Calculated properties

r2SCAN gives orthorhombic Rh4La3Ge4 (No. 71) (-1.5% biaxial strain in the (001) plane) a D(E) averaged from about 0.4 eV below to about 0.4 eV above EF of 0.495 states/eV per atom, an energy relative to the unstrained structure of 5.125 meV/atom and a half-trace of the in-plane stress tensor (compression negative) of -2.663 GPa.
PBEsol gives monoclinic In6Sn6P2N (No. 12) a D(E) averaged from about 0.4 eV below to about 0.4 eV above EF of 0.400 states/eV per atom.
LDA predicts that monoclinic C4H2N2Se4 (No. 14) (at 4.5 GPa) has a D(E) averaged from about 0.4 eV below to about 0.4 eV above EF of 0.293 states/eV per atom.
rev-vdW-DF2 predicts that hexagonal Ti3C2As (No. 194) (-3% biaxial strain in the (10-10) plane) has a D(E) averaged from about 0.4 eV below to about 0.4 eV above EF of 0.383 states/eV per atom.
HSE06 predicts that monoclinic MoNbAs4 (No. 10) (+0.75% shear strain between [010] and [001]) has a D(E) averaged from about 0.4 eV below to about 0.4 eV above EF of 0.239 states/eV per atom, an energy relative to the unstrained structure of 0.368 meV/atom and a stress in shear of 0.924 GPa.
SOGGA11 predicts that orthorhombic Sn4Pd3NiZr4 (No. 42) has a D(E) averaged from about 0.4 eV below to about 0.4 eV above EF of 0.833 states/eV per atom.
PBEsol+SOC predicts that hexagonal CoFe3Nb2 (No. 194) has a D(E) averaged from about 0.4 eV below to about 0.4 eV above EF of 1.306 states/eV per atom, a highest spin moment of any atom of 0.960 μB and a maximum absolute local orbital moment of 0.026 μB.
In experiments on unstrained KCoF3 (P4/mmm), the ordered moment is 3.33 μB (powder, for Co, neutron diffraction). LDA gives tetragonal KCoF3 (potassium cobalt fluoride) (No. 123) (+1.5% uniaxial strain along [001]) a D(E) averaged from about 0.4 eV below to about 0.4 eV above EF of 0.697 states/eV per atom and a highest spin moment of any atom of 2.496 μB.
r2SCAN gives hexagonal W3TaSe8 (No. 187) a D(E) averaged from about 0.4 eV below to about 0.4 eV above EF of 0.205 states/eV per atom.
HISS gives tetragonal Ga12AuPtSr2 (No. 139) (+3% biaxial strain in the (100) plane) a D(E) averaged from about 0.4 eV below to about 0.4 eV above EF of 0.238 states/eV per atom, an energy relative to the unstrained structure of 13.27 meV/atom and a half-trace of the in-plane stress tensor (compression negative) of 3.482 GPa.
rev-vdW-DF2 gives monoclinic Hf3Te2Se (No. 12) a D(E) averaged from about 0.4 eV below to about 0.4 eV above EF of 0.567 states/eV per atom.
rev-vdW-DF2 predicts that orthorhombic GeSb2 (No. 55) has a D(E) averaged from about 0.4 eV below to about 0.4 eV above EF of 0.135 states/eV per atom.
mBEEF gives monoclinic Ni3CoTi4Si4 (No. 6) (-4.5% uniaxial strain along [010]) a D(E) averaged from about 0.4 eV below to about 0.4 eV above EF of 0.555 states/eV per atom.
HISS predicts that orthorhombic ReTa3S6Se2 (No. 44) has a D(E) averaged from about 0.4 eV below to about 0.4 eV above EF of 0.270 states/eV per atom.
rVV10 predicts that monoclinic TiZr2HfTe8 (No. 10) has a D(E) averaged from about 0.4 eV below to about 0.4 eV above EF of 0.419 states/eV per atom.
LDA predicts that trigonal Nb2SSeTe2 (No. 156) has a D(E) averaged from about 0.4 eV below to about 0.4 eV above EF of 0.781 states/eV per atom.
SOGGA11 predicts that AuIn2 (Pnma) (+2% biaxial strain in the (010) plane) (remark: doubtful) has a D(E) averaged from about 0.4 eV below to about 0.4 eV above EF of 0.372 states/eV per atom.
r²SCAN+D3(BJ)-ATM gives C10H6Br2AgI4N2 (P-1) (at 1 GPa) (remark: doubtful: the average over energy may be far from the value at the Fermi level itself, and can even change the other way) a D(E) averaged from about 0.4 eV below to about 0.4 eV above EF of 0.114 states/eV per atom.
GAM gives tetragonal Sn2AlNi9 (No. 139) (I4/mmm order with 56% unlike pairs) a D(E) averaged from about 0.4 eV below to about 0.4 eV above EF of 1.015 states/eV per atom, a spin polarization near the Fermi level of -16.14 % and a highest spin moment of any atom of 0.132 μB.
PBEsol gives monoclinic Ti6ZrC2N5 (No. 8) (-1% uniaxial strain along [010]) a D(E) averaged from about 0.4 eV below to about 0.4 eV above EF of 0.338 states/eV per atom, an energy relative to the unstrained structure of 1.754 meV/atom and a uniaxial stress (+ tensile, − compressive) of -6.007 GPa.
r2SCAN gives rhombohedral Ni4Ca4Si3Ge (No. 146) (on the lattice of Ca4Pt4Si3Ge) a D(E) averaged from about 0.4 eV below to about 0.4 eV above EF of 0.389 states/eV per atom.
PBEsol gives tetragonal InBa (No. 139) a D(E) averaged from about 0.4 eV below to about 0.4 eV above EF of 0.735 states/eV per atom and an energy difference ΔE with respect to the P-1 phase of -9.40 meV/atom.
optPBE-vdW gives Sc8Pt4Cu2ZnCd (P2/m) (-0.8% biaxial strain in the (001) plane) a D(E) averaged from about 0.4 eV below to about 0.4 eV above EF of 0.679 states/eV per atom.
LAK predicts that LaCuO3 (R-3c) has a D(E) averaged from about 0.4 eV below to about 0.4 eV above EF of 0.239 states/eV per atom.